{"formula": "Cd2HgZn2S5", "sg": "R3m", "case": "(11-20) surface, 8.0 Å film", "xc": "HSE03", "computed energy gap [eV]": 2.41}
{"formula": "thortveitite-type Cd₂As₂O₇", "xc": "PBE", "a [angstrom]": 7.114, "cell length b [angstrom]": 9.216, "unit-cell parameter c [angstrom]": 4.951, "crystal density [g/cm³]": 5.095, "average nearest-neighbor distance ⟨d_NN⟩ [angstrom]": 1.815, "β (conventional cell) [degrees]": 102.2, "experiment": "a = 6.945, b = 9.037, c = 4.853 Å (X-ray diffraction, on the paper's own axes)"}
{"formula": "CsKGeF₆", "sg": "P3m1, No. 156", "xc": "PBEsol", "bulk modulus K [GPa]": 15}
{"formula": "TaMo₂Cu₂Al₆", "sg": "Cm, No. 8", "case": "neutral Ta_{Mo} center (next to 8 Al, 3 Cu and 1 Mo), 33-atom supercell, elemental reference states", "xc": "PBE", "energy of formation [eV]": 0.07}
{"formula": "Ca₄CTeI₂", "sg": "C2/m, No. 12", "xc": "PBEsol", "directional harmonic mean hole mass ⟨1/m_h*⟩⁻¹ [m_e]": 1.898}
{"formula": "wurtzite GaN", "sg": "P6₃mc, No. 186", "case": "(10-10)-oriented surface, 11.2-Å-thick slab", "xc": "revPBE", "remark": "doubtful: it includes the strain energy of another functional's geometry", "surface energy σ [J m⁻²]": 1.54}
{"formula": "Fe3CoB4", "sg": "Pmn21", "xc": "MACE-MPA-0 (machine-learned potential)", "Hill-averaged shear modulus G_H [GPa]": 159.0, "VRH Young's modulus [GPa]": 395.6, "maximum zone-centre vibrational frequency of the computational cell [1/cm]": 722.7}
{"formula": "ordered Cd₀.₅Zn₀.₅O", "sg": "P3m1, No. 156", "case": "(11-20)-oriented surface, 3.4-Å-thick slab", "xc": "PBEsol+D3(BJ)", "ionization potential [eV]": 5.93}